Simulation summary

Q: What does HSE06 give for AlGa6O12Sc (R-3)?
A: The theoretical band gap is 4.71 eV.

Task: estimate the PBEsol result for CdAlAsS (R3m).
Answer: Debye temperature (elastic) 295.0 K

Task: estimate the HSE06 result for h-boron nitride (P6_3/mmc) (at 2 GPa).
Answer: theoretical band gap 5.46 eV
Experimentally, BN (h-BN, P63/mmc) at ambient pressure has a band gap of 6.1 eV.

Task: estimate the HSE12s result for Al2BaS2Se2 (Cccm).
Answer: bulk modulus K 32 GPa

Q: What does HSE06 give for ordered In0.75Al0.25As0.75Sb0.25 (Pmm2)?
A: The bulk modulus K is 58 GPa.

Q: What does TASK give for Au2HPS4 (P1)?
A: The harmonic mean of the directional hole effective masses is 1.050 m₀.

Q: What does N12 give for Mg2NbPd3 (P4/mmm) (+2% biaxial strain in the (100) plane, other dimensions held) (remark: doubtful)?
A: The E_strain is 10.24 meV/atom.

Q: What does rMS-RPBEl give for lanthanum phosphate (I4_1/a)?
A: The harmonic mean of the directional hole effective masses is 2.752 m₀.

Q: What does PET-OMAD-S (machine-learned potential) give for AsCaISr (R3m)?
A: The bulk modulus K is 29 GPa.

Q: What does HSE06 give for potassium hexafluoroosmate(V) (R-3)?
A: The heat of formation is -2.29 eV/atom.

Task: estimate the SCAN+rVV10 result for Fe3Hf2Ru3Si3Ti (Imm2) (remark: doubtful).
Answer: conduction-band effective mass 1.09 m₀

Q: What does PBEsol give for AlAu2BaGa (I-4m2)?
A: The stiffness matrix element C33 is 87.78 GPa, the stiffness matrix element C44 is 34.51 GPa, the direction-averaged ωp is 5.268 eV, the in-plane Drude plasma frequency is 5.847 eV, the ħω_p,c is 3.856 eV and the ρ0λ averaged over transport directions is 11.83 10⁻¹⁶ Ω m².

Q: What does optB88-vdW give for ordered Cs0.5Rb0.5LiTe (P4mm)?
A: The average volume per atom is 33.9 Å^3/atom.

Q: What does PBEsol give for HgTe6Zn5 (C222) (remark: doubtful)?
A: The static k value is 13.1.

Q: What does HSE06 give for Ca2OPo (P4/nmm)?
A: The wavenumber of the lowest-lying optical phonon at the Brillouin zone centre (negative if imaginary) is 47.06 cm^-1.

Task: estimate the PBEsol result for W2ZnS4 (Fd-3m).
Answer: average volume per atom 17.4 Å^3/atom

Q: What does HSE06 give for Al2AsGa2N3 (Pm)?
A: The heat of formation is -0.61 eV/atom.

Q: What does PBEsol give for MnCo5As (P4/mmm) (remark: doubtful: the cells may be in different spin or electronic states, so their differences needn't come from the stated change)?
A: The DOS near EF (about ±0.2 eV) is 0.985 states/eV per atom, the spin polarization P close to the Fermi level is -49.61 % and the max. atomic spin moment ms is 1.745 μB.

Task: estimate the PBEsol+D3 result for sodium indate (R-3m).
Answer: theoretical Eg^dir 2.122 eV
Experiment gives it a band gap of 3.9 eV (rhombohedral delafossite, powder, diffuse reflectance spectroscopy).

Q: What does LDA give for Ag2GeS4Zn (Pc) (remark: doubtful: it includes the strain energy of another functional's geometry)?
A: The heat of formation is -0.42 eV/atom.
When Ag2GeS4Zn (phase not stated) is measured, the formation enthalpy is -449.2 kJ/mol, or -0.582 eV/atom (298.15 K, from equilibrium with GeS, GeS2 and ZnS, extrapolated from about 500 K, EMF of galvanic cells).

Q: What does optB88-vdW give for N3TaV2 (R32)?
A: The heat of formation is -1.35 eV/atom.

Q: What does PET-OMAD-S (machine-learned potential) give for AgSn2 (Fm-3m) (under biaxial strain of +1.6% in the (111) plane, other dimensions fixed) (remark: without LO-TO splitting)?
A: The highest Γ-point phonon frequency is 110 cm^-1.

Q: What does r2SCAN give for Ba2LaO6Ta (R-3)?
A: The average volume per atom is 16.2 Å^3/atom.

Q: What does PBEsol give for In3NbS4 (I-43m)?
A: The harmonic mean of the directional hole effective masses is 1.162 m₀, the stiffness matrix element C11 is 56.08 GPa, the stiffness matrix element C12 is 11.61 GPa and the stiffness matrix element C44 is -1.45 GPa.